Simulation summary

Tl2InMoF6 (Pmmn); DFT-HSE06; calculated band-gap energy 2.79 eV
Rb2MnTe2 (Ibam); DFT-HSE06; calculated band-gap energy 3.15 eV
Cs4BeBi2 (R-3m); DFT-HSE06; calculated band-gap energy 1.26 eV
YPt9Al2 (P4/mmm); DFT-r2SCAN; calculated band-gap energy 0.00 eV
CuAlBrCl3 (P1); r2SCAN+rVV10; calculated band-gap energy 3.10 eV [measured: CuAlBrCl3 (alloy, P-42c): optical gap = 4.39 eV (diffuse reflectance onset)]
Sc4CON2 (I4/mmm); DFT-HSE06; calculated band-gap energy 0.21 eV
Sc4Pt2AgGa (R-3m); DFT-r2SCAN; calculated band-gap energy 0.00 eV
Re3As7 (Im-3m); DFT-HSE06; calculated band-gap energy 0.00 eV
Ag2NpO2(PO4)2 (C2/m); DFT-r2SCAN; calculated band-gap energy 0.36 eV
RbAsSeO6 (P312); DFT-HSE06; calculated band-gap energy 4.80 eV
C16H12N6Pd (P2_1/c); DFT-HSE06; calculated band-gap energy 3.31 eV
KMgAuTe2 (Cmme); DFT-HSE06; calculated band-gap energy 2.65 eV
Ag2Pd3Se6 (C2/m); DFT-HSE06; calculated band-gap energy 0.00 eV
Ca2ScSe3 (Fddd); DFT-HSE06; calculated band-gap energy 0.00 eV
CaDyReH6 (F-43m); DFT-r2SCAN (remark: 4f levels left out); calculated band-gap energy 2.41 eV
Tl2CuAsCl6 (Fm-3m); DFT-HSE06; calculated band-gap energy 1.51 eV
ZrV6Sn4 (R-3m); DFT-r2SCAN; calculated band-gap energy 0.00 eV
Na3ErTm2S6 (C2/m); DFT-HSE06 (remark: 4f levels left out); calculated band-gap energy 3.27 eV
KSrI2Br (Cmcm); r2SCAN+rVV10; calculated band-gap energy 4.17 eV
Mg6VH16 (Fm-3m); DFT-HSE06; calculated band-gap energy 0.00 eV
VTe3 (P2_1/m); DFT-HSE06; calculated band-gap energy 0.00 eV
NaPbCd2Cl8 (P2/m); r2SCAN+rVV10; calculated band-gap energy 0.00 eV
C14H16FeN2O6 (P2_1/c); DFT-HSE06; calculated band-gap energy 2.64 eV
IrSi3P3 (P1); DFT-HSE06; calculated band-gap energy 1.51 eV [measured: IrSi3P3 (Cm): smallest direct gap = 1.8 eV (powder, diffuse reflectance)]
Na2LiTiCl6 (P1); DFT-HSE06; calculated band-gap energy 2.76 eV
C10H16FeN6O2 (Cc); DFT-HSE06; calculated band-gap energy 3.55 eV
Cs3(B12H12)I (R-3m); DFT-HSE06; calculated band-gap energy 5.69 eV
CsAgZrSe2S (P2_1/m); DFT-HSE06; calculated band-gap energy 1.63 eV
Na2(SH)I (P2_1/m); DFT-HSE06; calculated band-gap energy 4.53 eV
MnGaAl (P4_2/mmc); DFT-r2SCAN; calculated band-gap energy 0.00 eV
AgVF6 (R-3m); DFT-HSE06; calculated band-gap energy 3.00 eV
CsMnRhAs2 (I-4m2); DFT-r2SCAN; calculated band-gap energy 0.00 eV